Computed values

Task: estimate the PBEsol result for Co3Si (space group I4/mmm).
Answer: N(E) within ~0.2 eV of E_F 1.197 states/eV per atom, ⟨v_F⟩ 2.113 10⁵ m/s, spin polarization P close to the Fermi level -35.57 % and maximum local spin moment 1.254 μB

Q: What does PBEsol give for a (10-10)-oriented ZrOsAs surface (space group P-62m, hexagonal) (17.0 Å thick film)?
A: The N(E) within ~0.2 eV of E_F is 0.583 states/eV per atom.

Q: What does r²SCAN give for a (11-20)-oriented Ru₃Co₂Ni surface (space group P3m1, trigonal) (6.6 Å thick film)?
A: The N(E) within ~0.2 eV of E_F is 0.994 states/eV per atom, the spin polarization P close to the Fermi level is -21.64 % and the maximum local spin moment is 2.153 μB.

Task: estimate the PBEsol result for a (001)-oriented dicobalt germanide surface (space group P4/nmm, tetragonal) (17.5 Å thick film).
Answer: N(E) within ~0.2 eV of E_F 1.122 states/eV per atom, spin polarization P close to the Fermi level -68.54 % and maximum local spin moment 1.231 μB

Task: estimate the LDA result for a (101)-oriented SrRh₂Sn₂ surface (space group I4/mmm, tetragonal) (8.2 Å thick film).
Answer: N(E) within ~0.2 eV of E_F 0.496 states/eV per atom

Q: What does rev-vdW-DF2 give for a (100)-oriented ZrTi₄Ir surface (space group C2/m, monoclinic) (4.0 Å thick film)?
A: The N(E) within ~0.2 eV of E_F is 1.524 states/eV per atom.

Task: estimate the r²SCAN result for a (001)-oriented MnAu₂Ag₆ surface (space group C2/m, monoclinic) (18.1 Å thick film) (remark: doubtful).
Answer: N(E) within ~0.2 eV of E_F 0.293 states/eV per atom

Q: What does MS1 give for MnRhAs (space group P6₃mc, hexagonal)?
A: The N(E) within ~0.2 eV of E_F is 0.379 states/eV per atom, the spin polarization P close to the Fermi level is 20.75 % and the maximum local spin moment is 3.696 μB.
In experiments on MnRhAs (hexagonal Fe2P-type, P-62m), the ordered moment is 3.55 μB (for Mn, 6 K, neutron diffraction).

Q: What does HSE06 give for a (100)-oriented film of Ta₂WTiC₄ (thickness ≈ 9 Å, Hf substituted for the outermost Ti)?
A: The N(E) within ~0.2 eV of E_F is 0.310 states/eV per atom.

Q: What does HSE06 give for the (10-10) surface of LaVN2 (space group P3121) (11.2 Å film)?
A: The N(E) within ~0.2 eV of E_F is 0.221 states/eV per atom, the spin polarization P close to the Fermi level is 44.51 % and the maximum local spin moment is 1.133 μB.

Task: estimate the HISS result for a (10-10)-oriented Zr₃Ir₂RhGa₃ surface (space group P-62m, hexagonal) (18.6 Å thick film) (remark: doubtful).
Answer: N(E) within ~0.2 eV of E_F 0.448 states/eV per atom

Q: What does PBEsol give for a (11-20)-oriented CrMoCN surface (space group P3m1, trigonal) (4.2 Å thick film)?
A: The N(E) within ~0.2 eV of E_F is 0.820 states/eV per atom.

Q: What does PBEsol give for the (100) surface of Ta8Ni (space group I4/mmm) (9.5 Å film)?
A: The N(E) within ~0.2 eV of E_F is 1.123 states/eV per atom.

Task: estimate the OFR2 result for Ba₂Sr₆Au (space group Fm-3m, cubic) (remark: doubtful).
Answer: N(E) within ~0.2 eV of E_F 1.315 states/eV per atom

Q: What does HSE06 give for a (001)-oriented CoNi₂ surface (space group Immm, orthorhombic) (7.3 Å thick film) (remark: doubtful: the cells may be in different spin or electronic states, so their differences needn't come from the stated change)?
A: The N(E) within ~0.2 eV of E_F is 0.329 states/eV per atom, the spin polarization P close to the Fermi level is -26.79 % and the maximum local spin moment is 2.127 μB.

Q: What does r2SCAN+SOC give for the (010) surface of Sr2Au3Ag (space group Cm) (4.7 Å film)?
A: The N(E) within ~0.2 eV of E_F is 0.292 states/eV per atom.

Q: What does r2SCAN+rVV10 give for ZrTiPd (space group P4/nmm, tetragonal)?
A: The N(E) within ~0.2 eV of E_F is 0.780 states/eV per atom.

Q: What does GAM give for a (11-20)-oriented Ru₅Ni₃ surface (space group P-6m2, hexagonal) (5.3 Å thick film)?
A: The N(E) within ~0.2 eV of E_F is 1.821 states/eV per atom.

Q: What does r²SCAN give for a (101)-oriented film of BaPt₄Al₄ (about 8 Å thick, orientation given in the ordered crystal's axes, with zinc in place of the outermost aluminum) (remark: doubtful)?
A: The N(E) within ~0.2 eV of E_F is 0.483 states/eV per atom.

Q: What does HSE12s give for a (100) film of Mn5Ge (about 7 Å thick)?
A: The N(E) within ~0.2 eV of E_F is 0.307 states/eV per atom, the spin polarization P close to the Fermi level is -1.97 % and the maximum local spin moment is 4.401 μB.

Q: What does optB88-vdW give for a (110)-oriented TiTaMoRh surface (space group F-43m, cubic) (8.8 Å thick film)?
A: The N(E) within ~0.2 eV of E_F is 0.705 states/eV per atom.

Task: estimate the r²SCAN result for a (100)-oriented PdTe₅ surface (space group P2/m, monoclinic) (20.3 Å thick film).
Answer: N(E) within ~0.2 eV of E_F 0.466 states/eV per atom

Task: estimate the PBEsol result for a (110)-oriented Rh₃PtAl₄ surface (space group P4/mmm, tetragonal) (6.2 Å thick film).
Answer: N(E) within ~0.2 eV of E_F 0.545 states/eV per atom

Q: What does r²SCAN give for a (100)-oriented MgZr₂Sn surface (space group I4/mmm, tetragonal) (8.6 Å thick film)?
A: The N(E) within ~0.2 eV of E_F is 0.856 states/eV per atom.